DFT results

We ran r²SCAN+rVV10 on Ag2HgP8 (P21/c, no. 14) and found that its mean atomic volume is 20 Å³/atom.
When TlSb2O6 (P-31m, no. 162) is calculated with r²SCAN+rVV10, the mean atomic volume is 14 Å³/atom.
We ran PBEsol on LaZnGa2AlP4O (P3m1, no. 156) and found that its mean atomic volume is 19 Å³/atom.
When KLuMg6Se2S6 (R-3m, no. 166) is calculated with HSE06, the mean atomic volume is 24 Å³/atom.
We ran r²SCAN+U on natrotantite (Na2Ta4O11) (NM calculation) and found that its mean atomic volume is 12 Å³/atom. In the lab, Na2Ta4O11 (R-3c) shows a volume of 11.99 Å³/atom (diffraction).
We ran r2SCAN on NaSr3Ta4O12 (Im-3, no. 204) and found that its mean atomic volume is 13 Å³/atom.
When YAgS2 (P-3m1, no. 164) is calculated with r²SCAN+rVV10, the mean atomic volume is 21 Å³/atom.
When disilicon carbide (Pna21, no. 33) is calculated with r2SCAN, the mean atomic volume is 13 Å³/atom.
We ran r2SCAN on CoAl(BO3)2 (P21/c, no. 14) (NM calculation) and found that its mean atomic volume is 8 Å³/atom.
When Mg3Sb4Si(BF4)4F18 (R3, no. 146) is calculated with r²SCAN+rVV10, the mean atomic volume is 13 Å³/atom.
When Be3As2Se2 (I41/amd) is calculated with r2SCAN, the mean atomic volume is 18 Å³/atom.
When PbSb (P63/mmc) is calculated with LDA, the mean atomic volume is 30 Å³/atom.